r2SCAN+U predicts that EuPtSi (P213) has a mean combined spin moment of each Eu atom and the polarization it induces of 7.03 Bohr magnetons.
r2SCAN+rVV10 predicts that Ba4As2O (No. 107) has a CBM effective mass of 0.30 m₀.
r2SCAN predicts that Ti3WB4 (Pm) has a free-carrier plasma frequency of 3.78 eV, a Fermi velocity vF (rms) of 3.80 ×10⁵ m/s, a ρ0λ product of 14.2 ×10⁻¹⁶ Ω m², a lowest Drude plasma frequency of 2.79 eV, a largest intraband plasma frequency of 5.03 eV and a ρλ product along the best axis of 8.34 ×10⁻¹⁶ Ω m².
r2SCAN+rVV10 gives Ba5SnI4 (I4/m) a free-carrier plasma frequency of 2.80 eV, a Fermi velocity vF (rms) of 5.47 ×10⁵ m/s, a ρ0λ product of 35.2 ×10⁻¹⁶ Ω m², a lowest Drude plasma frequency of 2.62 eV, a largest intraband plasma frequency of 3.14 eV and a ρλ product along the best axis of 28.7 ×10⁻¹⁶ Ω m².
r2SCAN gives Y3GeS2 (No. 164) an enthalpy of formation of -1.88 eV per atom.
r2SCAN gives Mn8TaTi3 (No. 156) a logarithmic derivative of the magnetic moment with respect to volume of 1.96 and a bulk modulus (K) of 92.7 GPa.
r2SCAN predicts that AlGa6Ba12 (No. 12) has a shortest Ga–Ga bond length of 2.45 Å, a shortest Ba–Ga distance of 3.37 Å and a shortest Ba–Al distance of 4.06 Å.
r2SCAN with spin–orbit coupling predicts that Mn4VSc (No. 160) has a μ_orb of V (spins ∥ c) of -0.026 Bohr magnetons and a vanadium orbital moment m_orb for S ∥ a of -0.027 Bohr magnetons.
HSE06 predicts that NpAc6O12 (No. 148) has a computed band gap of 3.67 eV.
r2SCAN gives V5RbSe8 (No. 12) a mean atoms-in-molecules (AIM) charge on Rb of 0.83 e, a mean atoms-in-molecules (AIM) charge on V of 1.37 e and a mean atoms-in-molecules (AIM) charge on Se of -0.96 e.
r2SCAN+U gives Co2Ti3SbP6O24 (No. 1) a shortest P–O distance of 1.50 Å, a shortest Ti–O distance of 1.88 Å, a shortest Co–O distance of 2.12 Å and a shortest Sb–O distance of 2.23 Å.
r2SCAN with spin–orbit coupling gives CuLa3O2Se3 (No. 62) a spin splitting ΔEVB of 0.00 meV, a k-linear spin-splitting coefficient of the valence band of 0.00 eV Å, a spin-orbit-induced spin splitting in the conduction band of 0.00 meV and a spin-splitting parameter α of the conduction band of 0.00 eV Å.
r2SCAN gives AgSrBa (No. 107) a wavelength of the reflectance dip of 410 nm and a reflectivity at the dip of 31 %.
r2SCAN gives CaFe2SiC (Cmcm) an elastic tensor component C44 of 58.0 GPa, an elastic tensor component C55 of 107 GPa and an elastic tensor component C66 of 78.1 GPa.
r2SCAN predicts that Sc3Ag4Si4 (Immm) has an average volume per atom of 17.6 Å3/atom.
r2SCAN gives Au2RuLa3 (No. 65) an elastic tensor component C44 of 4.6 GPa, an elastic tensor component C55 of 4.8 GPa and an elastic tensor component C66 of 23.5 GPa.
r2SCAN+rVV10 predicts that Ba3CuAg (C2/m) has a shortest Cu–Cu bond length of 2.43 Å, a shortest Ag–Ag bond length of 3.06 Å, a shortest Ba–Cu distance of 3.13 Å and a shortest Ba–Ag distance of 3.38 Å.
r2SCAN+rVV10 predicts that Rb2PoCl6 (No. 225) has a CBM effective mass of 0.60 m₀.
r2SCAN predicts that AlMn4Hf (No. 216) has a reflectance (λ = 450 nm) of 53 %, a reflectance (λ = 550 nm) of 61 %, a reflectance (λ = 633 nm) of 65 % and a reflectance (λ = 650 nm) of 65 %.
r2SCAN predicts that InNaOSe (No. 26) has a 5s orbital population per In atom (occupied states) of 0.8, a VBM-referenced center of mass of the occupied In 5s partial DOS of -4.67 eV, a 5p orbital population per In atom (occupied states) of 1.2, a VBM-referenced center of mass of the occupied In 5p partial DOS of -3.37 eV, a 2p orbital population per O atom (occupied states) of 5.0 and a VBM-referenced center of mass of the occupied O 2p partial DOS of -1.87 eV.
Experiment gives K7Pt4(CN)16·6H2O (P-1) a volume of 14.99 Å³/atom (diffraction). r2SCAN+rVV10 gives K7Pt4(CN)16·6H2O (No. 2) an average volume per atom of 14.3 Å3/atom.
r2SCAN predicts that rock-salt YbS (Fm-3m) has a free-carrier plasma frequency of 1.32 eV, a Fermi velocity vF (rms) of 1.76 ×10⁵ m/s and a ρ0λ product of 63.2 ×10⁻¹⁶ Ω m².
r2SCAN+rVV10 gives C10H15ClN4O2S (No. 2) an elastic tensor component C44 of 3.9 GPa, an elastic tensor component C55 of 4.0 GPa, an elastic tensor component C66 of 4.2 GPa, an elastic tensor component C14 of 0.6 GPa, an elastic tensor component C15 of -0.5 GPa and an elastic tensor component C16 of 0.5 GPa.
r2SCAN+U predicts that cobalt(III) phosphate (CoPO4) (No. 33) has an electron mass parallel to the a-axis of 11 m₀ and a me*[010] of 11 m₀.
r2SCAN+rVV10 predicts that Al(NH3)3Cl3 (P-1) has an energy separation between the two highest valence bands of 0.16 eV.
r2SCAN+rVV10 predicts that C18H26N4O10S2 (No. 2) has a ΔE_hull of 157 meV/atom, a cohesive energy of the solid of 4.67 eV per atom and a volumetric mass density of 1.65 g/cc.
r2SCAN gives SnRhNb14 (No. 65) a ratio of absorption cross-section to particle volume for a small sphere suspended in water at wavelengths of 400 to 700 nm of 13 μm²/μm³ and a ratio of absorption cross-section to particle volume for a small sphere suspended in water at wavelengths of 700 to 1350 nm of 3.3 μm²/μm³.
r2SCAN gives ScPd2Ge (Cmcm) an unscreened Drude plasma energy of 3.80 eV, an unscreened plasma energy (minimum over polarisation directions) of 2.69 eV, a first (lowest) plasmon energy of 13.39 eV, a percentage of solar radiation absorbed by an opaque slab of 46 %, a visible transmittance T_vis at a film thickness of 10 nm of 27 % and a width of the photon-energy range with hyperbolic dispersion of 0.00 eV.
r2SCAN gives NpScSr2S6 (No. 14) a Vzz(Sr) of -2.98 ×10²¹ V/m², a ηQ(Sr) of 0.18, an abs(CQ) for Sr of 22.0 MHz, a highest NQR transition frequency for Sr of 3.65 MHz, a Vzz(Sc) of 1.17 ×10²¹ V/m² and a ηQ(Sc) of 0.46.
r2SCAN gives AuAgPtPd (No. 160) a shortest Ag–Ag bond length of 2.81 Å, a shortest Au–Au bond length of 2.81 Å, a shortest Pd–Pd bond length of 2.81 Å and a shortest Pt–Pt bond length of 2.81 Å.
r2SCAN+U predicts that NiCr2Ti3P6O24 (No. 1) has a m*_DOS (electrons) of 9.6 m₀, a conduction-band effective DOS at 300 K of 7.4e+20 cm⁻³, a gap to the next-higher conduction band in the same spin channel of 0.06 eV, a separation between Ec↑ and Ec↓ of 0.02 eV, a hole eff. mass of 13 m₀ and a density of states effective mass of holes of 7.9 m₀.
r2SCAN gives RaIr4S8 (C2/m) an average Bader volume per Ra atom of 28.1 Å^3, an average Bader volume per Ir atom of 15.8 Å^3 and an average Bader volume per S atom of 19.0 Å^3.